{"compound": "HfSrO3", "space_group": "Cmcm, No. 63", "system": "at the lattice parameters of SrPtO3", "method": "DFT-r2SCAN", "static dielectric constant": 20.5, "lab value": "unstrained HfSrO3 (orthorhombic perovskite, Pnma): static permittivity 26.2 (300 K, parallel-plate capacitance)"}
{"compound": "PdRb2S2", "space_group": "Immm, No. 71", "system": "uniaxial strain ∥ [100]: +0.5%", "method": "DFT-r2SCAN", "static dielectric constant": 8.5}
{"compound": "post-perovskite MgGeO3", "space_group": "Cmcm", "system": "+1% biaxial strain in the (100) plane, other dimensions held", "method": "DFT-PBEsol", "static dielectric constant": 26.3, "lab value": "unstrained MgGeO3 (Pbca): static permittivity 6.8 (polycrystal, microwave dielectric measurement)"}
{"compound": "W2HgZn3O8", "space_group": "P1, No. 1", "system": "uniaxial strain ∥ [001]: -2.4%", "method": "DFT-r2SCAN", "static dielectric constant": 19.9}
{"compound": "Cs5CuO2Te", "space_group": "P4/mmm", "system": "at 1 GPa", "method": "DFT-r2SCAN", "remark": "doubtful", "static dielectric constant": 9.4}
{"compound": "Al5P2AsN2", "space_group": "I-4m2, No. 119", "method": "DFT-PBEsol", "static dielectric constant": 12.7}
{"compound": "TiAuAgCs2S4", "space_group": "C222, No. 21", "system": "at a pressure of 0.5 GPa", "method": "DFT-PBEsol", "static dielectric constant": 9.5}
{"compound": "K2TlI3", "space_group": "Immm", "method": "DFT-PBEsol", "static dielectric constant": 9.3}
{"compound": "beta-TeO3", "system": "+1.6% biaxial strain parallel to (10-10), zero out-of-plane strain", "method": "DFT-r2SCAN", "static dielectric constant": 13.2}
{"compound": "AlGa2InAs2P2", "space_group": "P2, No. 3", "method": "DFT-PBEsol", "remark": "doubtful", "static dielectric constant": 13.8}
{"compound": "ZnCaGeS4", "space_group": "I-4, No. 82", "method": "DFT-PBEsol", "static dielectric constant": 12.0}
{"compound": "Ag2CaS2", "space_group": "P-3m1, No. 164", "method": "DFT-r2SCAN", "remark": "doubtful", "static dielectric constant": 14.5}